Formula; Space group; System; Functional; Remark; Volume [Å³/atom]; experiment
HfPb2Se4; I4/mmm, no. 139; -; DFT (PBEsol); -; 28; -
Ru2SrO6; P-31m, no. 162; (0001) biaxial strain, ε = -3%; DFT (LDA); -; 13; -
Zn2KRbAs2; P-3m1, no. 164; -; vdW-DF3-opt2; -; 27; -
CdRbCl3; P6_3/mmc, no. 194; -; PET-MAD-S 1.6 (machine-learned potential); -; 29; CdRbCl3 (Pnma): volume 26.90 Å³/atom (diffraction)
Zn3Rh6NbHf2; Immm, no. 71; -; DFT (PBEsol); -; 15; -
BiLuO3; R3c, no. 161; -; DFT (r2SCAN); -; 15; -
Li4NaCsAsP; Pmm2, no. 25; -; PET-MAD-S 1.6+D3(BJ) (machine-learned potential); -; 22; -
Cs2Li2MgZnS4; C222; -; PET-OMAD-S (machine-learned potential); -; 23; -
Ti8CO; Fm-3m, no. 225; -; DFT (r2SCAN); -; 15; -
Mg4TeSe3; Pm-3m, no. 221; -; PET-OMat-S (machine-learned potential); -; 22; -
Au3La3SbP2H3; R3, no. 146; -; DFT (PBEsol); -; 18; -
TaAs; P-62m; -; optB86b-vdW; -; 20; -
Hf4Si3Ge; Pm, no. 6; -; PET-MAD-S 1.6 (machine-learned potential); -; 17; -
Co3FeMn2Si6; C2/m, no. 12; -; hybrid DFT (HSE06); -; 10; -
Ni2PrSiGe; Cmcm, no. 63; -; PET-OMat-S (machine-learned potential); not the ground state; 17; -
SiCl3; R-3, no. 148; at 8 GPa; optPBE-vdW; -; 21; -
BaSrMg2; P4/mmm; -; DFT (LDA); -; 35; -
Hf2Se4I3Br; P1, no. 1; -; BEEF-vdW; -; 34; -
beta-Lu2Si2O7; -; at 8 GPa; r2SCAN+rVV10; -; 12; Lu2Si2O7 (C2/m) at ambient pressure: volume 12.51 Å³/atom (293 K, diffraction)
Cd2MgS2Te; P3m1, no. 156; at 6 GPa; DFT (PBEsol); -; 25; -
AlGa3PSb3; Cm, no. 8; (010) biaxial strain, ε = -1%; DFT (PBEsol); -; 26; -
WMo3N4; P-6m2, no. 187; ε_[11-20] = -1.6%, uniaxial; DFT (PBEsol); -; 10; -
Li2BaSiTe3Se; Cm, no. 8; -; DFT (r2SCAN); -; 30; -
Sn5C4Si3; P3m1, no. 156; -; DFT (r2SCAN); -; 18; -
ZnCo3Ge2; P6/mmm; -; MACE-MPA-0 (machine-learned potential); -; 14; -
NaLiH2; P4/mmm; -; DFT (PBEsol); -; 11; -
Al2Ga2InSb5; Imm2, no. 44; -; MS-PBEl; -; 31; -
AlCu3Ba2; Cm, no. 8; -; DFT (PBEsol); -; 24; -
Al2B3P4Sb; R3m; -; vdW-DF-cx; -; 16; -
Al3In2PAs4; I-4m2, no. 119; at 8 GPa; PET-OMAD-S (machine-learned potential); -; 22; -
β-SiC; -; (110) biaxial strain, ε = +0.5%; Tersoff (force field); -; 10; unstrained SiC (F-43m): volume 10.35 Å³/atom (diffraction)
CrPbInF6; P3, no. 143; -; r2SCAN+rVV10; -; 15; -